According to HSE06 hybrid DFT, GeSeTe (P2<sub>1</sub>/m) (remark: doubtful: it includes the strain energy of another functional's geometry) has a ΔH<sub>f</sub> of -0.07 eV atom⁻¹.
At the DFT (PBEsol) level, PbTi<sub>2</sub>ZrO<sub>6</sub> (Fm-3m) (at a pressure of 8 GPa) shows a spin polarization near E<sub>F</sub> of 40.18 %.
At the SCAN level, InAlAsSb (P4/mmm) shows a cell volume per atom of 23.1 Å3/atom.
According to DFT-LDA, Mo<sub>2</sub>Ag<sub>2</sub>NiAl<sub>3</sub> (P4mm) has an average DOS within approximately ±0.2 eV of the Fermi level of 0.908 states/eV per atom, a spin polarization near E<sub>F</sub> of -4.91 % and a maximum spin magnetic moment on a single atom of 0.255 Bohr magnetons.
According to GW (G0W0 from PBE), LiNO₃ (R3̄c) has a theoretical VBM–CBM gap of 6.75 eV.
At the r2SCAN+rVV10 level, Ca<sub>2</sub>TeCl<sub>2</sub> (P-3m1) shows a cell volume per atom of 27.8 Å3/atom.
At the HISS level, CaIrAu (Imma) shows a cell volume per atom of 19.3 Å3/atom.
According to rev-vdW-DF2, LaInS<sub>3</sub> (Cmc2<sub>1</sub>) has a theoretical lowest direct bandgap of 1.591 eV.
At the DFT (PBEsol) level, MgCd<sub>3</sub>S<sub>4</sub> (R-3m) shows a theoretical lowest direct bandgap of 0.704 eV.
At the rev-vdW-DF2 level, 1T-MnTe2 (P-3m1) (remark: without LO-TO splitting) shows a top zone-centre optical mode of 236 cm^-1. In the lab, MnTe2 (Pa-3) shows a highest zone-centre phonon of 183 cm⁻¹ (single crystal, polarised Raman scattering).
According to DFT (PBEsol), Ag<sub>2</sub>MnSiS<sub>4</sub> (I-42m) (parallel spins) has a net spin moment of 0.62 Bohr magnetons per atom.
At the DFT (PBEsol) level, MnTiCl6 (R-3) (remark: doubtful) shows an electron band mass of 0.97 m₀.
According to HSE06 hybrid DFT, Pb3In2O5Se (P4/mmm) has a theoretical lowest direct bandgap of 1.432 eV.
According to PET-OMAD-S (machine-learned potential), trilayer nickelate La<sub>4</sub>Ni<sub>3</sub>O<sub>8</sub> (at a pressure of 2 GPa) has a cell volume per atom of 13.1 Å3/atom. When La4Ni3O8 (I4/mmm) at ambient pressure is measured, the volume is 13.72 Å³/atom (diffraction).
According to DFT (PBEsol), LiAgPb2Te2F2 (P-4m2) (remark: without LO-TO splitting) has a top zone-centre optical mode of 313 cm^-1.
At the DFT (PBEsol) level, Ta<sub>6</sub>WMo<sub>5</sub> (Immm) shows a lowest zone-centre optic mode frequency (negative when imaginary) of 116.2 cm^-1.
According to r2SCAN meta-GGA, YAlN2 (C2/m) has a mass per unit volume of 5.073 g/cm3, an average nearest-neighbor distance of 2.155 angstrom, an a-axis lattice constant of 10.58 angstrom, a cell length b of 3.184 angstrom, a unit-cell edge length c of 5.674 angstrom and a ∠(a, c) of the conventional cell of 99.57 degrees.
At the r2SCAN meta-GGA level, LaMn<sub>2</sub>Ge<sub>2</sub>N (Cmmm) shows a theoretical VBM–CBM gap of 0.00 eV.
According to HSE06+D3, C<sub>5</sub>H<sub>5</sub>NO (P4<sub>1</sub>2<sub>1</sub>2) (at a pressure of 6 GPa) has a theoretical VBM–CBM gap of 4.21 eV.
At the HSE06+D3 level, Sr<sub>3</sub>Bi<sub>2</sub>Se<sub>6</sub> (R-3m) shows a theoretical lowest direct bandgap of 1.358 eV.
At the BLYP level, gray As (R-3m) (+3% uniaxial strain along [11-20]) (remark: doubtful: the k-mesh, or the interpolation on it, may be too coarse) shows an average DOS within approximately ±0.2 eV of the Fermi level of 0.084 states/eV per atom.
At the r2SCAN meta-GGA level, Hf<sub>2</sub>TiVO<sub>8</sub> (C2/m) shows a mass per unit volume of 7.165 g/cm3, an average nearest-neighbor distance of 1.965 angstrom, an a-axis lattice constant of 9.331 angstrom, a cell length b of 6.217 angstrom, a unit-cell edge length c of 4.665 angstrom and a ∠(a, c) of the conventional cell of 90.79 degrees.
According to M08-SO, C2H3AuClN (P21/m) (at 1 GPa) has a theoretical VBM–CBM gap of 6.52 eV.
At the PET-OMAD-S (machine-learned potential) level, Sb<sub>2</sub>AlNAs<sub>2</sub> (P-3m1) shows a B<sub>0</sub> of 92 GPa.